DFT (PBEsol) predicts that the (110) surface of zinc-blende ZnS in F-43m (3.8 Å film) has a CBM depth below vacuum of 3.25 eV. As measured, it has an electron affinity of 3.8 eV ((110) face, photoemission ionisation energy minus band gap).
DFT (PBEsol) predicts that Al_Si (site 1 of 8) in Sn₃Si₄ in R3m (4.17% Al) has a N(E) within ~0.4 eV of E_F of 0.182 states/eV per atom.
r2SCAN meta-GGA predicts that CuBiOTe in P4/nmm (remark: doubtful: it includes the strain energy of another functional's geometry) has an enthalpy of formation of -0.62 eV atom⁻¹.
r2SCAN+D3(BJ)-ATM gives the (100) surface of In4GaSb5 in I-4m2 (4.6 Å film) (remark: doubtful: it includes the strain energy of another functional's geometry) a surface energy per unit area of 0.47 J/m².
PBE0@PBE gives Na3As-type sodium antimonide a calculated E_gap of 1.60 eV. Measurements on it find a band gap of 1.1 eV (α).
DFT (PBEsol) predicts that a neutral Sb vacancy (next to 3 Se and 3 Te) in a sheet of Sb2SeTe2 (35-atom cell) has a thickness between the outermost atoms of 7.295 Å, an avg. 1NN radial relaxation around the defect (+ outward, − inward) of 0.111 Å and a largest host-atom relaxation distance of 0.301 Å.
PBE+D3(BJ) gives a sheet of Sb2Se3 in Pnma (3 layers) a CBM depth below vacuum of 4.20 eV. Experimentally, Sb2Se3 (Pnma) has an electron affinity of 4.15 eV.
rev-vdW-DF2 predicts that Tl4Se3S in Fmm2 has an enthalpy of formation of -0.29 eV atom⁻¹.
DFT (PBE) gives a slab model of the (11-20) surface of tantalum carbide (about 8 Å thick, with V for the outermost Ta) (remark: doubtful) a N(E) within ~0.2 eV of E_F of 0.389 states/eV per atom.
HSE06@PBE predicts that the (010) surface of Ga4PAsSb2 in Cm (10.3 Å film) has a calculated minimum direct band gap of 1.360 eV.
r2SCAN meta-GGA predicts that N_P in ordered InSb₀.₂₅P₀.₇₅ in P-43m (1 in 12) has a unit cell dimension a of 6.009 Å, a doped-site bond distance d_avg, averaged over the 4 nearest neighbours of 2.251 Å and a relative change in mean atomic volume of -2.849 %.
PBE+D4 gives rock salt barium selenide(110) in Fm-3m (18.9 Å film) an E_vac − E_VBM of 3.90 eV. In the lab, BaSe (cubic, Fm-3m) shows an ionisation energy of 4.7 eV (298 K, photoelectric threshold).
DFT-LDA predicts that the (010) surface of marcasite-type RuSb2 in Pnnm (13.3 Å film) (remark: doubtful: it includes the strain energy of another functional's geometry) has a surface energy per unit area of 1.50 J/m².
r2SCAN meta-GGA gives MoRu₂Ir₂Al₄ in P3m1 a N(E) within ~0.4 eV of E_F of 0.691 states/eV per atom.
PBE+D3(BJ) gives a 2D sheet of titanium disulfide in P-3m1 (3 layers) (remark: doubtful) a N(E) within ~0.2 eV of E_F of 0.143 states/eV per atom.
DFT (PBE) predicts that the (001) surface of Nb2W in Fmmm (13.7 Å film) has a calculated E_gap of 0.00 eV.
DFT-LDA gives ScGaF6 in R-3 a conduction-band effective mass of 1.62 m_e.
AM05 gives silica in Fddd a calculated max. energy gap near E_F of 5.816 eV and a calculated gap between the highest occupied and lowest unoccupied levels of 5.816 eV. As measured, SiO2 (amorphous, fused silica) has a band gap of 9.0 eV (298 K).
PET-MAD-S 1.6 (machine-learned potential) predicts that orthorhombic silver selenide has an enthalpy of formation of -0.13 eV atom⁻¹. As measured, Ag2Se (P212121) has a formation enthalpy of -38 kJ/mol, or -0.131 eV/atom (298 K).
DFT (PBEsol) predicts that SrPd₂Ge₂ in I4/mmm has a mean atomic volume of 19.5 Å³/atom.
revPBE predicts that B2 ScAg(110) (9.6 Å film) (remark: doubtful: it includes the strain energy of another functional's geometry) has a surface energy per unit area of 1.03 J/m².
r2SCAN+rVV10 predicts that neutral Oᵢ in CSi₃ in Pm (24-atom cell) has a N(E) within ~0.4 eV of E_F of 0.147 states/eV per atom.
r2SCAN+D4 predicts that ordered In₀.₅Ga₀.₅Sb(11-20) in P3m1 (6.8 Å film) has an E_vac − E_VBM of 5.11 eV.
WC predicts that ordered GaP₀.₈As₀.₂(010) in Cm (7.9 Å film) has an E_vac − E_VBM of 5.32 eV.
DFT (PBE) predicts that PbGe(110) in F-43m (9.1 Å film) (remark: doubtful) has a N(E) within ~0.2 eV of E_F of 0.192 states/eV per atom.
DFT-LDA gives a 2D sheet of Sn₃PtS₂Se₆ a ΔE_mix vs. isostructural 2D Pt₂SSe₃ and 2D Sn₂SSe₃ of -23.39 meV/atom.
MACE-MPA-0 (machine-learned potential) gives HfZrO4 in Pc a mean atomic volume of 12.0 Å³/atom.
DFT-LDA gives Hf₃ZrSe₂S₂Te₄ in Cm a calculated E_gap of 0.00 eV.
DFT (PBE) gives ferroelectric lithium tantalate(11-20) (5.1 Å film) a CBM depth below vacuum of 2.35 eV.
r2SCAN meta-GGA predicts that Hf2Sn2S5O3 in Cm has an average distance from O to its 3 nearest neighbors of 2.183 Å and an average distance from S to its 3 nearest neighbors of 2.544 Å.
PBEsol+D3(BJ) gives SnGeS₂Se₂ in C2/m a mean atomic volume of 21.3 Å³/atom.
SevenNet-0 (machine-learned potential) predicts that HfWN₂ in P-6 has a Voigt–Reuss–Hill shear modulus of 50.07 GPa, a Hill Young's modulus E_H of 140.8 GPa, an elastic constant C11 of 271.0 GPa, an elastic constant C12 of 208.7 GPa, an elastic constant C13 of 219.0 GPa and an elastic constant C33 of 529.4 GPa.